Q: What does DFT-PBE give for TiMo (space group Pm-3m)?
A: The near-Fermi-level density of states (DOS, window half-width ≈ 0.2 eV) is 1.752 states/eV per atom, the Fermi-surface average of vF is 4.217 10⁵ m/s and the energy relative to the Cmme phase is -23.27 meV per atom.

Q: What does DFT (LDA) give for a sheet of MgCdCl4 (+4% uniaxial strain in its plane, at right angles to a shortest lattice vector)?
A: The ΔE vs. the undeformed cell is 6.293 meV per atom and the uniaxial stress (tension positive) is 1.251 N/m.

In the lab, unstrained Ca2O6SiTi (Fm-3m) shows a volume of 10.17 Å³/atom (diffraction).
Task: estimate the DFT-PBE result for double perovskite Ca₂O₆SiTi ([001] axis strained uniaxially by +2.4%).
Answer: average volume per atom 10.6 Å³ per atom

Task: estimate the DFT-PBE result for LiBaB3S6 (space group Cc).
Answer: theoretical minimum vertical band gap 2.903 eV

Task: estimate the DFT-PBE result for Ge₃O₈Si (space group #71).
Answer: hole conductivity effective mass (directional harmonic mean) 1.339 m0

Task: estimate the MS2 result for titanium molybdenum germanide (TiMo₃Ge₈) (space group #6).
Answer: near-Fermi-level density of states (DOS, window half-width ≈ 0.4 eV) 0.356 states/eV per atom

Task: estimate the rigid-ion Morse (force field) result for magnesium zinc oxide (Mg₃Zn₂O₅) (space group #166) (uniaxially strained by -3% along [11̄00], zero transverse strain).
Answer: ΔE vs. the undeformed cell 8.947 meV per atom and stress along the uniaxial loading direction (positive for tension) -10.58 GPa

As measured, GeO2 (P3221) has a C44 of 37 GPa (single crystal, Brillouin scattering), a longitudinal speed of sound of 4.1 km/s (α-quartz, polycrystal) and a transverse speed of sound of 2.55 km/s (α-quartz, polycrystal). As measured, GeO2 (amorphous, vitreous) has a Poisson's ratio of 0.19 (77 K). As measured, GeO2 (rutile, P42/mnm) has a Debye temperature of 773.3 K (293 K, from elastic constants, Hill average of single-crystal elastic constants, ultrasonic pulse).
Q: What does rigid-ion Morse (force field) give for alpha-quartz GeO₂ (space group #154)?
A: The elastic modulus C44 is 19.72 GPa, the ν_VRH is -0.131, the polycrystalline longitudinal elastic wave velocity vl is 3.317 km s⁻¹, the shear sound speed (polycrystalline) is 2.478 km s⁻¹ and the ΘD (elastic) is 310.6 K.

Task: estimate the PBE+D3(BJ)+SOC result for a 2D sheet of indium sulfide (InS) (+2.4% uniaxial strain along the shortest lattice vector).
Answer: ΔE vs. the undeformed cell 3.031 meV per atom and uniaxial stress (tension positive) 1.193 N/m

Q: What does DFT-PBE give for HfZrTi2N2 (space group P21) (-1.2% biaxial strain in the (010) plane)?
A: The a is 5.152 Å, the lattice parameter b is 5.228 Å, the lattice constant c is 6.252 Å, the ρ is 7.760 g/cc, the average nearest-neighbor distance is 2.136 Å and the distance from hafnium to the closest atom in its first coordination shell is 2.220 Å.

Experiment gives unstrained SiO2 (P42/mnm) an optical gap of 8.75 eV (single crystal, 290 K, optical absorption threshold).
Task: estimate the HSE06@PBE result for SiO2 (space group C2221) (-1% biaxial strain in the (001) plane).
Answer: theoretical minimum vertical band gap 7.564 eV

Q: What does DFT-PBE give for TaWCN (space group Cm)?
A: The average of the 6 shortest interatomic distances from the W site is 2.222 Å.